Calculated properties

PBE predicts that C7 Ge1 (space group P-43m, no. 215) (remark: without LO-TO splitting) has a highest Γ-point phonon frequency of 1190 cm^-1.

PBEsol predicts that In2AlAsSb2 (space group P3m1) (+3% biaxial strain in the (0001) plane, other dimensions held) (remark: without LO-TO splitting) has a highest Γ-point phonon frequency of 296 cm^-1.

LDA gives Ge3 Si1 (space group P-4m2, no. 115) ((100) plane strained biaxially by -1%) (remark: without LO-TO splitting) a highest Γ-point phonon frequency of 410 cm^-1.

PET-MAD-S 1.6 (machine-learned potential) predicts that In2 N5 Sc2 Y1 (space group R3m, no. 160) (remark: without LO-TO splitting) has a highest Γ-point phonon frequency of 656 cm^-1.

Tersoff (force field) predicts that bct Si (space group I4/mmm) (remark: without LO-TO splitting) has a highest Γ-point phonon frequency of 583 cm^-1. When Si (diamond cubic, Fd-3m) is measured, the highest zone-centre phonon is 520 cm⁻¹ (single crystal, micro-Raman).

PBE predicts that K1 La1 O6 Sn2 (space group Fm-3m, no. 225) (remark: without LO-TO splitting) has a highest Γ-point phonon frequency of 785 cm^-1.

PET-OMat-S (machine-learned potential) predicts that Hf2 Mo1 N3 (space group Immm, no. 71) (remark: without LO-TO splitting) has a highest Γ-point phonon frequency of 520 cm^-1.

PBE gives ScYN2 (space group P3m1) (remark: without LO-TO splitting) a highest Γ-point phonon frequency of 532 cm^-1.

PET-OMAD-S (machine-learned potential) gives AuCuSn2 (space group P-3m1) (remark: without LO-TO splitting) a highest Γ-point phonon frequency of 209 cm^-1.

EAM (force field) predicts that Ag2 Au5 (space group R-3m, no. 166) (remark: without LO-TO splitting) has a highest Γ-point phonon frequency of 149 cm^-1.

r2SCAN gives Hf1 Sb2 Sr1 Te2 (space group P4mm, no. 99) (remark: without LO-TO splitting) a highest Γ-point phonon frequency of 144 cm^-1.

r2SCAN predicts that K1 Na1 Se1 (space group P4/nmm, no. 129) (remark: without LO-TO splitting) has a highest Γ-point phonon frequency of 195 cm^-1.